Computed values

Li2LaSbTe3S (Pm) was studied in PET-OMat-S+D3(BJ) (machine-learned potential), where its cell volume per atom equals 27 Å³ per atom. Within PET-OMAD-S (machine-learned potential), MoTa7 (P4/mmm) is found to have a cell volume per atom of 17 Å³ per atom. Within HSE06+D3, In2Zn2S5 (R3m) (-2.25% biaxial strain in the (11-20) plane) is found to have a cell volume per atom of 21 Å³ per atom. Experimentally, unstrained In2Zn2S5 (R3m) has a volume of 22.00 Å³/atom (diffraction). OsCl4 (osmium tetrachloride) (Cmmm) (+1% biaxial strain in the (001) plane) was studied in BEEF-vdW, where its cell volume per atom equals 27 Å³ per atom.